* orthorhombic La₄O₄Se₃ (No. 38): at 0 K, r2SCAN+rVV10 largest clamped electro-optic coefficient 10.77 pm/V, maximum clamped electro-optic figure of merit n³r 324.1 pm/V, best-direction ratio of clamped n³r to the dielectric constant along the field 25.35 pm/V
* tetragonal ZnIn₂Te₄ (No. 82), (100)-oriented surface: r2SCAN+rVV10 surface energy γ 0.51 J m⁻²
* Li5Ag (C2/m): DFT (r2SCAN) K_0 21 GPa
* monoclinic K₂Cu₂ThS₄ (No. 12): DD-r2SCANH with spin-orbit coupling calculated energy gap 2.45 eV [measured: band gap 2.17 eV (optical measurement)]